DFT results

Experiment gives unstrained Sr4Fe4O11 (Cmmm) a volume of 12.17 Å³/atom (diffraction). Calculations on Sr4Fe4O11 (No. 65) (-2% strain applied along the [001] axis) with PBEsol yield a volume of 11 Å³ per atom.
Calculations on Sr2HfTiO6 (I4/m) with SevenNet-l3i5+D3(BJ) (machine-learned potential) yield a formation energy of -3.4 eV per atom.
With PET-OMat-S (machine-learned potential), we obtain for hexagonal diamond Sn (P63/mmc) a lowest optical phonon at the zone centre (negative if imaginary) of 29.84 cm⁻¹.
Calculations on Mn2SbO5 (No. 2) with PBE+U yield a largest spin moment on one atom of 3.980 μB.
In the lab, LaBO3 (P21/m) shows a volume of 12.86 Å³/atom (diffraction). With PBE, we obtain for H-LaBO3 (P21/m) a volume of 13 Å³ per atom.
With PET-OMat-S (machine-learned potential), we obtain for La2FeAlO6 (No. 148) (+2.4% strain applied along the [1-100] axis) a volume of 12 Å³ per atom.
With PBEsol, we obtain for Ag2CuAl (No. 119) a density of states within about 0.2 eV of the Fermi level of 0.311 states/eV per atom, a mean Fermi velocity of 10.09 10⁵ m/s, a Drude plasma energy (along c) of 7.361 eV, a resistivity times mean free path, ρλ (mean over directions) of 8.716 10⁻¹⁶ Ω m², a resistivity times mean free path, ρλ (in the basal plane) of 8.218 10⁻¹⁶ Ω m² and a resistivity times mean free path, ρλ (along c) of 9.918 10⁻¹⁶ Ω m².
With PBEsol, we obtain for ordered Mg0.4Hg0.6Se (No. 44) a formation energy of -0.6 eV per atom.
Calculations on Cs2HgCl4 (P21) (+1.6% biaxial strain in the (010) plane, other dimensions held) with PBEsol+D3(BJ) (remark: doubtful: it relaxed to a cell whose proportions differ from the given one's by over 8%) yield a calculated smallest direct gap of 2.826 eV.
Calculations on thenardite (Na2SO4) (No. 70) (+3% biaxial strain in (001), no Poisson relaxation) with PBEsol yield a calculated band gap of 4.8 eV.
Calculations on TaWMo2P4 (No. 25) with revPBE yield a density of states within about 0.2 eV of the Fermi level of 0.377 states/eV per atom.
Calculations on Li2Eu3Ni6 (No. 229) with PBE+U yield a net magnetic moment of 1.9 μB per atom.